First-principles data

Task: estimate the r²SCAN+rVV10 result for Cr3Se3Br2Cl (P31m).
Answer: maximum local moment m_max 2.94 μ_B, magnetic polarization J 0.51 T and magnetic energy difference ΔE = E_other − EFM (lowest-energy other order) 1 meV per magnetic atom

Q: What does r2SCAN give for CuO6P2 (C2/c) (remark: the magnetic order is undecided)?
A: The maximum local moment m_max is 0.75 μ_B, the magnetic polarization J is 0.00 T and the magnetic energy difference ΔE = E_other − EFM (lowest-energy other order) is 0.0 meV per magnetic atom.

Q: What does r2SCAN give for H4K2Pd (I4/mmm)?
A: The calculated minimum direct energy gap is 3.04 eV.

Task: estimate the r2SCAN result for Be14Co3Lu2 (R-3m).
Answer: volume per atom 10.2 A^3/atom

Q: What does r2SCAN give for Cr3FeS6 (I41/amd)?
A: The volume per atom is 18.3 A^3/atom.

Q: What does PBE give for GaNi (P213)?
A: The modulus of rigidity (G) is 61.3 GPa and the Young's modulus of elasticity is 161 GPa.

Q: What does PBE give for Nb2S6Ta (P-31m)?
A: The calculated energy band gap is 0.00 eV.

Q: What does r²SCAN+rVV10 give for arsenopyrite-type AsFeTe?
A: The gravimetric O2 uptake in the first step is 4.1 %.

Task: estimate the r²SCAN+rVV10 result for Ni3Te (I4/mmm).
Answer: volumetric mass density 8.03 g/cm³, E_coh 4.35 eV atom⁻¹ and density of states at the Fermi level 1.161 per eV per atom

Task: estimate the r2SCAN result for HfLu2MgO6 (R3).
Answer: volume per atom 12.4 A^3/atom

Q: What does r2SCAN give for GaMg2Yb3 (P-3m1)?
A: The volume per atom is 26.1 A^3/atom.

Q: What does r²SCAN+rVV10 give for CHfS (P-3m1)?
A: The volume per atom is 17.1 A^3/atom.

Task: estimate the HSEsol result for CuLiS (P4/nmm).
Answer: calculated energy band gap 2.33 eV
In experiments on CuLiS (phase not stated), the optical gap is 2.5 eV (assuming forbidden direct transition, sputtered film, optical transmission and reflection).

Task: estimate the r2SCAN result for Ba2La2O9Th2 (C2/m).
Answer: ΔHf -3.54 eV atom⁻¹

Task: estimate the r²SCAN+rVV10 result for Cl2PdTe6 (P21/c).
Answer: volumetric mass density 5.37 g/cm³, decomposition energy (negative if stable) 83 meV per atom and E_coh 2.72 eV atom⁻¹

Task: estimate the PBEsol+DMFT at 600 K with a fixed double counting result for YFe4P2 (P42/mnm) (double counting: fixed, kelvin: 600).
Answer: magnetic-ion PDOS normalized to the total DOS at the poorer DMFT gap edge (0 when the gap is absent or determined by a wide band) 0.0 %

Q: What does vdW-DF3-opt2 give for CuPO4 (C2/c)?
A: The calculated minimum direct energy gap is 0.63 eV.

Task: estimate the r2SCAN result for AsLiMnPd (Cmme).
Answer: maximum local moment m_max 3.88 μ_B, magnetic polarization J 0.00 T, abs((N_↑ − N_↓)/(N_↑ + N_↓)) at EF 0.0 % and magnetic energy difference ΔE = E_other − EFM (lowest-energy other order) -237 meV per magnetic atom

Q: What does PBE give for Cs3Sc2Br9 (P-3m1)?
A: The volumetric mass density is 3.88 g/cm³, the decomposition energy (negative if stable) is 29 meV per atom and the E_coh is 3.44 eV atom⁻¹.

Task: estimate the r2SCAN result for EuO4S (I41/a).
Answer: volumetric mass density 5.40 g/cm³, decomposition energy (negative if stable) 27 meV per atom and E_coh 5.08 eV atom⁻¹
Experimentally, EuO4S (BaSO4 type, Pnma) has a density of 5.38 g/cm³ (X-ray diffraction).

Q: What does PBE give for LaRhSi (P213)?
A: The ΔHf is -0.96 eV atom⁻¹.

Task: estimate the r2SCAN result for ZrCuSiAs-type AsLaOZn.
Answer: ΔHf -2.09 eV atom⁻¹

Q: What does r2SCAN give for CrMgN2 (P63/mmc)?
A: The calculated minimum direct energy gap is 0.71 eV.

Task: estimate the r²SCAN0 result for O2Si (Ima2).
Answer: calculated minimum direct energy gap 8.50 eV and volumetric mass density 2.16 g/cm³
Experimentally, O2Si (P42/mnm) has an optical gap of 8.75 eV (single crystal, 290 K, optical absorption threshold). Experimentally, O2Si (amorphous, fused quartz glass) has a density of 2.2 g/cm³ (293 K).